Simulation summary

When B₃Al₂Sb₅ (I4̄m2) ((001) in-plane biaxial strain of +1%) is calculated with GGA-PBE, the elastic strain energy is 1.807 meV atom⁻¹ and the average of the two in-plane principal stresses (tension taken as positive) is 1.260 GPa.

When AlPO4 (I-4) (-1% biaxial strain in the (001) plane) is calculated with GGA-PBEsol, the elastic strain energy is 0.353 meV atom⁻¹ and the average of the two in-plane principal stresses (tension taken as positive) is -0.325 GPa.

We ran r²SCAN on SrSnPb₂ (P4/mmm) (pressure: 1 GPa) and found that its calculated band gap is 0.00 eV.

When NaCo₃F₇ (C2/c) is calculated with PBE+U, the net spin moment is 0.82 μB/atom.

We ran HSE on Pb₂HfSnO₆ (C2/m) and found that its calculated E_g (direct) is 3.539 eV.

We ran LDA on Hf₂WNbO₈ (Cmmm) and found that its mass density is 8.994 g cm⁻³, its avg. NN distance r_NN is 2.014 Å, its length of lattice vector a is 6.728 Å, its unit cell dimension b is 6.876 Å, its unit cell dimension c is 6.080 Å and its average Nb-site bond length (6 nearest neighbors) is 2.051 Å.

When HfTaC₂ (R3̄m) is calculated with GGA-PBEsol, the density of electronic states g(E) within roughly 0.2 eV on either side of the Fermi level is 0.226 states/eV per atom.

When wurtzite InSb (P63mc) is calculated with PET-OMAD-S+D3(BJ) (machine-learned potential), the cell volume per atom is 33.3 Å³/atom. When InSb (F-43m) is measured, the volume is 33.98 Å³/atom (diffraction).

When wurtzite indium monoarsenide (P6₃mc) is calculated with GGA-PBEsol, the min. optical phonon freq. at Γ (imag. as negative) is 37.11 cm-1.

When ZrPtS₂Se₂ (P2/m) is calculated with PBE+D3(BJ) (remark: without LO-TO splitting), the highest optical phonon frequency at Γ is 311 cm-1.

When HfZrCN (R3m) ((0001) in-plane biaxial strain of -1.6%) is calculated with MACE-MPA-0 (machine-learned potential), the elastic strain energy is 11.53 meV atom⁻¹ and the average of the two in-plane principal stresses (tension taken as positive) is -9.601 GPa.

We ran PET-MAD-S 1.6 (machine-learned potential) on V₂Se₅ (I4/mmm) (pressure: 6 GPa) and found that its cell volume per atom is 21.5 Å³/atom.